## Li2VCl6 (R-3, #148), orbitals: Cl Li V
r²SCAN+rVV10 results
share of Cl s at the bottom of a free layer's empty states: 0.00 %
share of Cl p at the bottom of a free layer's empty states: 15 %
share of Li s at the bottom of a free layer's empty states: 2 %
share of V s at the bottom of a free layer's empty states: 0.00 %
share of V d at the bottom of a free layer's empty states: 82 %

## Ba7Ca16GeBr48 (P31m, #157)
r²SCAN0 results
theoretical band gap: 5.72 eV

## BeO (R3m, #160)
HSE results
theoretical least direct gap: 9.56 eV
lab value: BeO (wurtzite, P63mc): band gap = 10.6 eV

## SrLa8ThAl2N5 (P4/mmm, #123)
r²SCAN results
remark: the magnetic order is undecided
net magnetic moment: 0.04 μB/atom

## B6O3N4(10-12) surface (P-62m, #189)
r²SCAN results
surface energy: 1.51 J/m2

## WCo5(10-10) surface (P6_3/mmc, #194)
r²SCAN results
surface energy: 2.53 J/m2

## TcBe3(10-10) surface (P6_3/mmc, #194)
r²SCAN results
surface energy: 1.93 J/m2

## Ba2Ir9Al9 (P4/nmm, #129)
r²SCAN results
net magnetic moment: 0.00 μB/atom